| formula | space group | case | measured | functional | remark | result |
|---|---|---|---|---|---|---|
| Pt2Cu3Au3 | No. 6 | Pm atomic arrangement with 43% mixed pairs | - | TM | doubtful: it includes the strain energy of another functional's geometry | energy relative to the P2/m ordering with 67% unlike pairs 62.22 meV per atom |
| LiScHf2O6 | No. 146 | - | - | DFT (r2SCAN) | - | CBM effective mass 1.67 m_0 |
| Ti4CoCu | No. 123 | under biaxial strain of +1% in the (110) plane, other dimensions fixed | - | DFT (r2SCAN) | - | magnetic moment per atom 0.12 Bohr magnetons per atom |
| GaBN2 | No. 156 | - | - | GW (G0W0@HSE06) | - | calculated smallest valence-to-conduction band gap at the same k-point 5.337 eV |
| Rh3Ni7 | C2/m | - | - | DFT-PBEsol | - | lattice parameter a 12.91 Å; lattice parameter b 3.578 Å; unit cell dimension c 5.059 Å; mass per unit volume 10.43 g/cm3; mean NN distance 2.500 Å; angle between the a and c axes of the conventional cell 101.5 ° |
| YIrAgAl5 | C2/m | +2% uniaxial strain along [010] | - | DFT (LDA) | - | DOS near E_F (about ±0.4 eV) 0.346 states/eV per atom |
| Mg3HgSe2Te2 | No. 38 | - | - | hybrid DFT (HSE06) | - | photon energy at which the absorption coefficient reaches 10 μm⁻¹ 2.941 eV; reflectivity at 589 nm 20.23 %; n(589 nm) 2.615; optical constant k at λ = 589 nm 0.211; n(193 nm) 2.256; optical constant k at λ = 193 nm 1.804 |
| K2CoTe2 | No. 72 | moments aligned ferromagnetically | - | DFT (r2SCAN) | doubtful: it includes the strain energy of another functional's geometry | heat of formation -0.77 eV/atom |
| Zr4CrN5 | No. 166 | +2.4% [0001] uniaxial strain | - | PET-OMat-S (machine-learned potential) | - | E(ε) − E(0) 5.295 meV per atom; axial stress under uniaxial loading (tensile positive) 6.351 GPa |
| Cs2MnF2Cl4 | I4/mmm | - | - | DFT (r2SCAN) | - | atomic volume 27.6 Å^3/atom |
| InGaP2 | No. 160 | R3m atomic arrangement with 38% mixed pairs | - | PET-MAD-S 1.6+D3(BJ) (machine-learned potential) | - | heat of formation -0.40 eV/atom |
| Lu6In2N | No. 225 | - | - | DFT (r2SCAN) | - | Poisson's ratio (Hill) 0.250; v_L (polycrystal) 3.519 km/s; transverse elastic wave velocity in the polycrystal 2.032 km/s; Debye characteristic temperature from elastic data 235.3 K |
| La2ScTe | R-3m | - | - | hybrid DFT (HSE06) | - | c13 27.61 GPa; c33 69.08 GPa; c44 34.08 GPa; Poisson's ratio (Hill) 0.255; v_L (polycrystal) 3.593 km/s; transverse elastic wave velocity in the polycrystal 2.062 km/s |
| HfPdSi | No. 62 | biaxially strained by +3% in the (001) plane | unstrained HfPdSi (Pnma): volume = 16.05 Å³/atom (diffraction) | PET-MAD-S 1.6 (machine-learned potential) | - | atomic volume 16.7 Å^3/atom |
| BaMgAg2Al | No. 22 | I-4m2 site ordering | - | N12 | - | DOS near E_F (about ±0.4 eV) 0.585 states/eV per atom |
| chrome carbide | No. 127 | biaxially strained by +1.5% in the (110) plane | unstrained Cr3C2 (Pnma): volume = 9.02 Å³/atom (diffraction) | OFR2 | - | atomic volume 8.5 Å^3/atom |
| Hf5Ru | No. 123 | - | - | DFT (r2SCAN) | - | mass per unit volume 13.49 g/cm3; mean NN distance 2.954 Å; lattice parameter a 3.215 Å; unit cell dimension c 11.83 Å; average distance from the Hf site to the atoms in its nearest-neighbour shell 3.140 Å |
| copper germanide | No. 194 | - | - | r²SCAN+rVV10 | doubtful: it includes the strain energy of another functional's geometry | heat of formation 0.00 eV/atom |
| PtNiSi | P4/nmm | - | - | DFT-PBEsol | - | bulk modulus B 236 GPa |
| Sn3CdO4 | Amm2 | - | - | r²SCAN+rVV10 | - | mass per unit volume 6.598 g/cm3; mean NN distance 2.163 Å; lattice parameter a 3.865 Å; lattice parameter b 7.466 Å; unit cell dimension c 9.290 Å; mean distance between the cadmium site and the 4 closest atoms 2.257 Å |
| MgIrZn2O6 | No. 146 | under 5 GPa pressure | - | WC | - | DOS near E_F (about ±0.2 eV) 0.611 states/eV per atom |
| SrCu2Se4 | I41/a | +3.6% biaxial strain in the (001) plane | - | DFT-PBEsol | - | atomic volume 24.8 Å^3/atom |
| CsRb3P2Cl10 | No. 25 | - | - | DFT (LDA) | - | heat of formation -1.54 eV/atom |
| In4Ga2Se5S | No. 156 | +1.2% [1-100] uniaxial strain | - | PET-MAD-S 1.6+D3(BJ) (machine-learned potential) | - | E(ε) − E(0) 0.836 meV per atom; axial stress under uniaxial loading (tensile positive) 0.814 GPa |
| C7H3IN4 | P21 | at 1.5 GPa | - | BEEF-vdW | doubtful | CBM effective mass 5.25 m_0 |
| In5Ga2PSb6 | No. 160 | - | - | PET-OMat-S (machine-learned potential) | - | atomic volume 33.2 Å^3/atom |
| ZrNb2Mn | No. 123 | +4.5% [110] uniaxial strain | - | DFT (r2SCAN) | - | lattice parameter a 3.112 Å; mass per unit volume 7.903 g/cm3; mean NN distance 2.691 Å; shortest Nb nearest-neighbour distance 2.587 Å; longest Nb bond length in the first coordination shell 3.117 Å; mean transverse strain ε_trans -1.915 % |
| C9H5N | No. 2 | biaxially strained by +1.5% in the (001) plane | - | vdW-DF-cx | doubtful | harmonic mean of the directional hole effective masses 2.893 m_0 |
| HfTiW2C3 | No. 8 | with the lattice vectors of TiNbW2C3 | - | DFT-PBEsol | - | DOS near E_F (about ±0.2 eV) 0.331 states/eV per atom |
| Hf4TiV | No. 38 | - | - | DFT-PBEsol | - | heat of formation 0.14 eV/atom |
| CoRh3Cu4Al8 | Imm2 | +1.5% biaxial strain in the (001) plane | - | DFT-PBEsol | - | DOS near E_F (about ±0.4 eV) 0.139 states/eV per atom; E(ε) − E(0) 6.022 meV per atom; avg. in-plane stress (+ = tension) 5.257 GPa |
| MgTi3Ru4 | No. 166 | with the lattice vectors of MgTi3Fe4 | - | SevenNet-0 (machine-learned potential) | - | G_Hill 82.97 GPa; Hill Young's modulus E_H 229.1 GPa; c11 430.8 GPa; c12 258.8 GPa; c13 260.2 GPa; c33 463.2 GPa |